Q: What does PBEsol give for ZnGa2GeO6 in R3?
A: The cell volume per atom is 9.8 Å3/atom.

Task: estimate the r2SCAN result for nickel cyanamide in Cmcm.
Answer: cell volume per atom 9.8 Å3/atom
As measured, NiCN2 (P63/mmc) has a volume of 9.98 Å³/atom (293 K, diffraction).

Q: What does r2SCAN+D3(BJ) give for CuBi in Pmma?
A: The cell volume per atom is 21.4 Å3/atom.

Q: What does PET-MAD-S 1.6 (machine-learned potential) give for Y3Au2Al7 in R-3m?
A: The cell volume per atom is 19.3 Å3/atom.

Task: estimate the LDA result for ruthenium tetraoxide in C2/c.
Answer: cell volume per atom 13.2 Å3/atom

Task: estimate the optB88-vdW result for Zr2NbRh2 in Immm.
Answer: cell volume per atom 19.0 Å3/atom

Q: What does r2SCAN give for CaMgZr2O6 in Pmn21?
A: The cell volume per atom is 12.2 Å3/atom.

Q: What does PET-MAD-S 1.6 (machine-learned potential) give for LiAg2InCl6 in R3?
A: The cell volume per atom is 22.8 Å3/atom.